When Mg2PdAu (P4/mmm) is calculated with r²SCAN, the quadrupole coupling size (Pd) is 26.8 MHz and the highest NQR line (Pd) is 8.04 MHz.

When CaScAlSiO6 (C2) is calculated with r²SCAN, the energy above hull is 12 meV/atom, the cohesive energy is 6.59 eV/atom and the density is 3.35 g/cm³.

When NaSi (C2/c) is calculated with r²SCAN, the hydrostatic bulk modulus is 18.0 GPa. In the lab, NaSi (C2/c) shows a bulk modulus of 24 GPa (powder, Murnaghan equation of state).

When Sc2FeIr5B2 (P4/mbm) is calculated with r²SCAN, the interband ε2 (0.5 eV) is 27, the interband ε2 (0.75 eV) is 14, the interband ε2 (1 eV) is 19, the interband ε2 (1.25 eV) is 20, the interband ε2 (1.5 eV) is 26 and the interband ε2 (2 eV) is 26.